compound  space group  functional  result  expt.
Ru₂SiP  No. 26  r2SCAN meta-GGA  net magnetization 0.00 μ_B/atom  -
CsAg₂As  No. 141  HSEsol  ΔH_f -0.19 eV per atom  -
Cs2HgF4  I4/mmm  HSE06 hybrid DFT  computed VBM–CBM gap 3.80 eV  -
RbScO₂  No. 194  HSE06 hybrid DFT  V/N 14.6 A^3/atom  volume 14.63 Å³/atom (diffraction)